NiZnP₂O₇ (P2₁/c) by hybrid DFT (HSE06) → max. abs. magnetic moment per Ni atom (within atomic spheres) 1.75 μB
alpha-manganese pyrovanadate by hybrid DFT (HSE06) → max. abs. magnetic moment per Mn atom (within atomic spheres) 4.21 μB, max. abs. magnetic moment per V atom (within atomic spheres) 0.17 μB [expt.: ordered moment 5.19 μB (alpha, triclinic, single crystal, for Mn, 4 K, single-crystal neutron diffraction refinement)]
Pt₃Cs₂O₈ (C2/m) by hybrid DFT (HSE06) → max. abs. magnetic moment per Pt atom (within atomic spheres) 0.26 μB, max. abs. magnetic moment per O atom (within atomic spheres) 0.21 μB
VGa₂ZnO₆ (C2/c) by hybrid DFT (HSE06) → max. abs. magnetic moment per V atom (within atomic spheres) 0.74 μB
NdCeN₂ (R-3m) by hybrid DFT (HSE06) (remark: 4f moments left out) → max. abs. magnetic moment per Ce atom (within atomic spheres) 0.81 μB
AuFeF₆ (R-3) by hybrid DFT (HSE06) → max. abs. magnetic moment per Fe atom (within atomic spheres) 4.07 μB, max. abs. magnetic moment per Au atom (within atomic spheres) 1.06 μB
FeLuRbO₃ (Cmcm) by hybrid DFT (HSE06) → max. abs. magnetic moment per Fe atom (within atomic spheres) 3.21 μB
FeYO₄ (I4₁/amd) by hybrid DFT (HSE06) → max. abs. magnetic moment per Fe atom (within atomic spheres) 2.32 μB